NbNi2Mg (space group P4/mmm, #123) was studied in PBEsol, where its mean atomic volume equals 15 Å³ per atom. Within HSE06, ScVB4 (space group P6/mmm, #191) is found to have a computed Eg of 0.0 eV. Within SevenNet-0 (machine-learned potential), In4BiSb2Se (space group I-42m, #121) is found to have a Hill shear modulus of 8.52 GPa, an E_VRH of 23.54 GPa, an elastic stiffness constant C11 of 43.10 GPa, an elastic stiffness constant C12 of 29.60 GPa, an elastic stiffness constant C13 of 27.57 GPa and an elastic stiffness constant C33 of 42.96 GPa. Within PBEsol, ordered BaSn0.5Ge0.5 (space group Amm2, #38) (+0.75% biaxial strain in the (001) plane) is found to have a lowest zone-centre optic mode frequency (negative when imaginary) of 63.78 cm⁻¹. Within r²SCAN, SrHgSn (space group P63mc) (remark: without LO-TO splitting) is found to have a maximum zone-center phonon frequency (no LO-TO splitting) of 137 cm⁻¹. Within r²SCAN, Hf3SnO8 (space group I-42m, #121) is found to have a mean atomic volume of 11 Å³ per atom. Within HSE06, Sc2N (space group R-3m, #166) (remark: doubtful: it includes the strain energy of another functional's geometry) is found to have a relative energy vs. the P63mc polymorph of 7.12 meV atom⁻¹. Within WC, NaLiAu2Pb2Te4 (space group P2, #3) (-3% uniaxial strain along [100], other dimensions held) is found to have a computed Eg of 0.6 eV. Within Stillinger-Weber (force field), Cd3Hg5S6Se2 (space group P3m1, #156) is found to have a Hill shear modulus of 27.79 GPa, an E_VRH of 72.57 GPa, an elastic stiffness constant C11 of 101.9 GPa, an elastic stiffness constant C12 of 44.35 GPa, an elastic stiffness constant C13 of 40.47 GPa and an elastic stiffness constant C33 of 106.4 GPa. MoSbBi (space group I4/mmm, #139) was studied in HSE06+D3(BJ), where its electronic density of states near the Fermi level (within about 0.2 eV) equals 0.423 states/eV per atom. Within HISS, Ta2WVC4 (space group Pmm2, #25) is found to have an electronic density of states near the Fermi level (within about 0.2 eV) of 0.446 states/eV per atom. Within r²SCAN, K4H4TeS3 (space group P1, #1) is found to have a bulk modulus B0 of 16 GPa. Ge3Ga3Sb3Se2S (space group P31m, #157) was studied in LDA (remark: doubtful: it relaxed to a cell whose proportions differ from the given one's by over 8%), where its E_f equals -0.2 eV per atom. Within r²SCAN, fluorite calcium difluoride is found to have a mean atomic volume of 13 Å³ per atom. Measurements on it find a volume of 13.59 Å³/atom (298 K, diffraction). TaC (space group Cmcm) (on the lattice of TaB) was studied in PBEsol, where its lowest zone-centre optic mode frequency (negative when imaginary) equals -108.6 cm⁻¹. Within EV93, ordered Ga0.25Al0.75N (space group P-4m2, #115) (+2% biaxial strain in the (100) plane, other dimensions held) is found to have a computed Eg of 3.2 eV. Experimentally, Ga0.25Al0.75N (alloy, wurtzite, P63mc) has a band gap of 5.25 eV (film, 300 K, deep-UV photoluminescence). 2H-copper(I) aluminate was studied in MN15, where its computed Eg equals 5.8 eV. CaZn4O5 (space group C2/m, #12) was studied in PBEsol (remark: doubtful), where its hole eff. mass (directional harmonic avg.) equals 0.844 m₀. Within PET-MAD-S 1.6 (machine-learned potential), InB4NSb4 (space group R3m) is found to have a mean atomic volume of 18 Å³ per atom. gamma-molybdenum monocarbide (space group P-6m2, #187) (-2% biaxial strain in the (0001) plane) was studied in HSE06, where its lowest zone-centre optic mode frequency (negative when imaginary) equals 552.4 cm⁻¹. Within LDA, Zr3Pt2RhZn3 (space group P-62m, #189) (remark: doubtful: it includes the strain energy of another functional's geometry) is found to have an E_f of -0.8 eV per atom. Cu2SiO4 (space group I-42d, #122) (+1.6% biaxial strain in the (001) plane, other dimensions held) was studied in WC, where its net spin moment equals 0.1 μB per atom. Within LDA, Ca3S2Te (space group P-3m1, #164) is found to have an effective mass of electrons of 0.39 m₀. BaSi2 (space group P6/mmm) (-2% biaxial strain in the (11-20) plane) was studied in MS-B86bl, where its computed Eg equals 0.0 eV. Experimentally, unstrained BaSi2 (Pnma) has a band gap of 1.24 eV (diffuse reflectance). Within r²SCAN, Pb3Zn2HgTe6 (space group C2/m) (on the lattice of Pb3Sn2HgTe6) is found to have a computed Eg of 0.0 eV. HfPdNiGa (space group F-43m, #216) was studied in SCAN, where its mean atomic volume equals 15 Å³ per atom. WRu5Al4 (space group P4/mmm, #123) was studied in PBEsol, where its bulk modulus B0 equals 235 GPa. Within LDA, Li2InAlSe2S2 (space group C2) is found to have an E_f of -1.1 eV per atom. wurtzite manganese monoxide (space group P6_3mc, #186) was studied in TPSS (remark: not the ground state), where its mean atomic volume equals 14 Å³ per atom. When it is measured, the volume is 13.26 Å³/atom (diffraction). In2AlGaNSb3 (space group Pmm2) was studied in PET-OMat-S (machine-learned potential) (remark: doubtful: the cell and its end members may not have kept one structure), where its formation energy referenced to the Pmm2 phases of In2Al2NSb3 and In2Ga2NSb3 equals 36.66 meV atom⁻¹. BaMgO2 (space group P3_121, #152) was studied in PET-OMat-S (machine-learned potential), where its mean atomic volume equals 18 Å³ per atom. Within rev-vdW-DF2, Ga2BNAs2 (space group Cm) is found to have an electronic density of states near the Fermi level (within about 0.4 eV) of 0.101 states/eV per atom.